{"formula": "tetragonal BeHgSiGeAs4", "sg": "#82", "case": "superlattice, 3/3 stacking", "xc": "HSE06", "theoretical bandgap [eV]": 1.17}
{"formula": "fluorite-type PtAl2", "sg": "Fm-3m", "xc": "MS-B86bl", "theoretical bandgap [eV]": 0.00, "experiment": "band gap 0 eV (a metal, no gap)"}
{"formula": "K2Au4AsP", "sg": "Pc", "case": "2 + 2 superlattice", "xc": "HSE06", "remark": "doubtful", "theoretical bandgap [eV]": 1.39}
{"formula": "PbFCl-type NdSeF", "xc": "PBEsol+U+SOC", "theoretical bandgap [eV]": 0.54}
{"formula": "Zr2Ta2SeSTe6", "sg": "P3m1", "case": "1 + 1 superlattice", "xc": "OFR2", "theoretical bandgap [eV]": 0.00}
{"formula": "chalcopyrite magnesium silicon phosphide", "xc": "PBEsol+D3(BJ)", "theoretical bandgap [eV]": 1.20, "experiment": "band gap 2.34 eV (chalcopyrite, UV-vis-NIR transmittance)"}
{"formula": "rhombohedral RbScS2", "sg": "#160", "xc": "r²SCAN", "theoretical bandgap [eV]": 2.23}
{"formula": "orthorhombic Mg2SnGeO6", "sg": "#38", "case": "superlattice, 2/2 stacking", "xc": "GW (G0W0 from r2SCAN)", "theoretical bandgap [eV]": 4.63}
{"formula": "rhombohedral Nb2Cr3Co", "sg": "#166", "xc": "SOGGA", "theoretical bandgap [eV]": 0.00}
{"formula": "tetragonal CuBSeS", "sg": "#81", "case": "superlattice, 2/2 stacking", "xc": "B3LYP", "theoretical bandgap [eV]": 3.12}
{"formula": "CrB-type YGe", "sg": "#63", "xc": "WC", "theoretical bandgap [eV]": 0.00, "experiment": "band gap 0 eV (metallic, no gap)"}
{"formula": "δ-vanadium nitride", "xc": "LDA", "theoretical bandgap [eV]": 0.00, "experiment": "band gap 0 eV (NaCl type, a metal, no gap)"}
{"formula": "tetragonal Ca2LiCdGa6", "sg": "#115", "case": "superlattice, 2/2 stacking", "xc": "HSE06", "theoretical bandgap [eV]": 0.00}
{"formula": "Fe6Sc2N", "sg": "P4/mmm", "xc": "r2SCAN-L", "theoretical bandgap [eV]": 0.00}
{"formula": "cubic HfPdNiAl", "sg": "#216", "xc": "TM", "theoretical bandgap [eV]": 0.00}
{"formula": "rocksalt potassium chloride", "xc": "HISS", "theoretical bandgap [eV]": 7.19, "experiment": "band gap 8.5 eV (NaCl type)"}